PET-OMat-S (machine-learned potential) predicts that tetragonal Cu2GaBiSe4 in I-4 has an elastic constant C44 of 5.99 GPa, a Poisson's ratio (Hill average) of 0.415, a longitudinal speed of sound in a polycrystal of 3.353 km/s, a transverse speed of sound in a polycrystal of 1.277 km/s and an elastic Debye temperature of 146.6 K. GGA-PBE gives rhombohedral InAlPSb in R3m an elastic constant C44 of 25.08 GPa, a Poisson's ratio (Hill average) of 0.267, a Vickers hardness (empirical estimate) of 4.406 GPa, a longitudinal speed of sound in a polycrystal of 4.601 km/s, a transverse speed of sound in a polycrystal of 2.593 km/s and an elastic Debye temperature of 282.2 K. GGA-PBE gives trigonal BaCd2Sb2 in P-3m1 an elastic constant C44 of 11.56 GPa, a Poisson's ratio (Hill average) of 0.300, a longitudinal speed of sound in a polycrystal of 3.111 km/s, a transverse speed of sound in a polycrystal of 1.664 km/s and an elastic Debye temperature of 171.6 K. Measurements on InPt3 (Pm-3m) find a Debye temperature of 272 K (Cu3Au type, calorimetric, extrapolated to 0 K). GGA-PBE gives Cu3Au-type InPt3 an elastic constant C44 of 82.17 GPa, a Poisson's ratio (Hill average) of 0.352, a longitudinal speed of sound in a polycrystal of 4.025 km/s, a transverse speed of sound in a polycrystal of 1.922 km/s and an elastic Debye temperature of 252.3 K. SevenNet-l3i5 (machine-learned potential) gives rhombohedral Hf2Ta2NbC5 in R-3m an elastic constant C44 of 191.5 GPa. MACE-MPA-0 (machine-learned potential) predicts that hexagonal ZrSiC2 in P63mc has an elastic constant C44 of 23.24 GPa. PET-OMat-S (machine-learned potential) predicts that rhombohedral Al5PAs4 in R3m has an elastic constant C44 of 36.33 GPa, a Poisson's ratio (Hill average) of 0.255, a Vickers hardness (empirical estimate) of 6.188 GPa, a longitudinal speed of sound in a polycrystal of 6.088 km/s, a transverse speed of sound in a polycrystal of 3.491 km/s and an elastic Debye temperature of 406.0 K. PET-OMAD-S (machine-learned potential) predicts that rhombohedral VHfCN in R3m has an elastic constant C44 of 180.3 GPa, a Poisson's ratio (Hill average) of 0.241, a longitudinal speed of sound in a polycrystal of 6.863 km/s, a transverse speed of sound in a polycrystal of 4.009 km/s and an elastic Debye temperature of 610.6 K. PET-OMat-S (machine-learned potential) predicts that wurtzite AlSb has an elastic constant C44 of 24.29 GPa. SevenNet-l3i5+D3(BJ) (machine-learned potential) predicts that rhombohedral Cs2SnCl3I3 in R3m has an elastic constant C44 of 4.28 GPa. Measurements on Al (Fm-3m) find a C44 of 28.34 GPa (single crystal, 300 K). r²SCAN gives Al in Fm-3m an elastic constant C44 of 49.50 GPa. PET-OMat-S (machine-learned potential) gives rhombohedral TiCoAl2 in R-3m an elastic constant C44 of 45.92 GPa, a Poisson's ratio (Hill average) of 0.341, a longitudinal speed of sound in a polycrystal of 6.028 km/s, a transverse speed of sound in a polycrystal of 2.958 km/s and an elastic Debye temperature of 405.6 K.